When BN (Fmm2) (-2% uniaxial strain along [001]) is calculated with GFN1-xTB (tight binding), the lowest optical phonon at the zone centre (negative if imaginary) is 626.1 cm⁻¹.

We ran DFT-PBEsol on ordered Hg₀.₅Zn₀.₅Se₀.₅Te₀.₅ (P3m1) (+3% (112̄0) biaxial strain) and found that its energy relative to the unstrained cell is 12.79 meV/atom and its mean in-plane stress, positive in tension is 2.461 GPa.

We ran MACE-MPA-0 (machine-learned potential) on CrZr₂Si₆ (C222) and found that its volume is 15.0 Å³ per atom.

We ran PET-OMat-S (machine-learned potential) on HfWV2O8 (P2) and found that its shear modulus (Hill average) is 49.96 GPa, its Young's modulus (Hill average) is 135.1 GPa, its Poisson's ratio (Hill average) is 0.352, its longitudinal speed of sound in a polycrystal is 5.881 km/s, its transverse speed of sound in a polycrystal is 2.811 km/s and its elastic Debye temperature is 400.7 K.

When Gd₃LaO₆ (P3m1) is calculated with MACE-MPA-0 (machine-learned potential), the volume is 15.0 Å³ per atom.

We ran DFT-PBE on ordered In₀.₂₅Ga₀.₇₅P (R3m) (+1.2% [11̄00] uniaxial strain) and found that its lattice constant a is 4.003 Å, its lattice constant c is 38.96 Å, its density is 4.158 g/cm³, its mean distance to the nearest neighbour is 2.402 Å, its shortest distance from P to its first shell of neighbours is 2.373 Å and its longest distance from P to its first shell of neighbours is 2.570 Å.

We ran rigid-ion Morse (force field) on Sr3Ti2SnO9 (P4/mmm) (-2.4% uniaxial strain along [100]) and found that its volume is 12.4 Å³ per atom.

When Si₃Sb₄ (P6₃/m) is calculated with SevenNet-0 (machine-learned potential), the formation energy is 0.35 eV per atom.

When orthorhombic platinum silicide (-3.6% (001) biaxial strain) is calculated with DFT-PBEsol, the volume is 14.4 Å³ per atom. Measurements on unstrained PtSi (Pnma) find a volume of 14.79 Å³/atom (diffraction).

When GeSi9 (Cm) (at 3 GPa) is calculated with DFT (LDA) (remark: doubtful), the mean electron effective mass is 0.26 electron masses.

When MoWN₃F₃ (Cm) (-2.4% (100) biaxial strain) is calculated with DFT-PBEsol, the volume is 14.7 Å³ per atom.

When Ga₂Ni₉Nb (P4/mmm) (+2% (001) biaxial strain) is calculated with DFT-PBEsol (remark: doubtful: the average over energy may be far from the value at the Fermi level itself, and can even change the other way), the density of states within about 0.4 eV of the Fermi level is 0.553 states/eV per atom.

When magnesium tungstate (MgWO₄) (I4₁/amd) is calculated with DFT-PBEsol, the mean electron effective mass is 1.62 electron masses.

When hafnium ditelluride (HfTe₂) (P3̄m1) is calculated with r2SCAN+rVV10, the density of states within about 0.2 eV of the Fermi level is 0.152 states/eV per atom and the mean Fermi velocity is 3.722 10⁵ m/s.

When low clinoenstatite magnesium metasilicate (+0.8% (010) biaxial strain) is calculated with DFT-r2SCAN, the mean electron effective mass is 0.44 electron masses.

When Mg₂PCl (R3m) is calculated with RPBE, the computed band gap is 0.50 eV.

When GaAs (P63/mmc) is calculated with DFT-r2SCAN, the bulk modulus is 82 GPa. When GaAs (phase not stated) is measured, the bulk modulus is 78.4 GPa (77.4 K).

We ran PBE+D3(BJ) on SnVSe₄ (P3̄m1) (strained +2.4% in shear between [11̄00] and [0001]) and found that its net magnetic moment is 0.18 μB per atom.

When RuPtPdNi (Pmmm) is calculated with DFT-PBEsol, the lowest optical phonon at the zone centre (negative if imaginary) is 139.2 cm⁻¹.

We ran DFT-PBEsol on SnPdRhRe (F4̄3m) (at 15 GPa) and found that its volume is 14.8 Å³ per atom.

When In6P3As2Sb (P3m1) (-1.5% biaxial strain in the (0001) plane, other dimensions held) is calculated with DFT-PBEsol, the energy relative to the unstrained cell is 5.573 meV/atom and the mean in-plane stress, positive in tension is -2.211 GPa.

When ordered GaP₀.₅Sb₀.₅ (R3m) (lattice parameters set to In₂PSb values) is calculated with DFT-PBE, the density of states at the Fermi level is 0.067 states/eV per atom.

When GaIn₂As₃ (P3m1) (lattice parameters set to In₂GaP₃ values) is calculated with DFT-HSE06, the computed band gap is 0.95 eV.

When Ti₂ZrSr₃O₉ (Cmmm) (-2.25% (001) biaxial strain) is calculated with TPSS, the computed smallest direct gap is 2.677 eV.

When TiCdPr₂O₆ (Fm3̄m) is calculated with DFT-PBEsol, the formation energy is -2.54 eV per atom.

We ran DFT-PBE on a 2D slab of molybdenum ditelluride (MoTe₂) and found that its electron affinity is 3.54 eV.

When ZrSiC₂ (P6₃mc) is calculated with HSE06@PBE, the computed band gap is 1.34 eV.

When AlPbLi₂ (P4/mmm) is calculated with PET-OMAD-S (machine-learned potential) (remark: without LO-TO splitting), the highest zone-center phonon frequency is 343 cm⁻¹.

When Zr6AlSiC4 (P-6m2) is calculated with DFT-r2SCAN (remark: doubtful: it includes the strain energy of another functional's geometry), the formation energy is -0.94 eV per atom.

When ordered Ba₀.₅Sr₀.₅ZrO₃ (Fm3̄m) (strained +2.25% in shear between [110] and [001]) is calculated with optB88-vdW, the energy relative to the unstrained cell is 1.962 meV/atom and the shear stress is 1.901 GPa.

We ran DFT-PBEsol on ordered Cd₀.₅Hg₀.₅ZrS₃ (R32) (+0.8% (0001) biaxial strain) and found that its computed smallest direct gap is 1.075 eV.

We ran PBE+U on PbZnCu₂O₄ (P3̄m1) and found that its net magnetic moment is 0.00 μB per atom.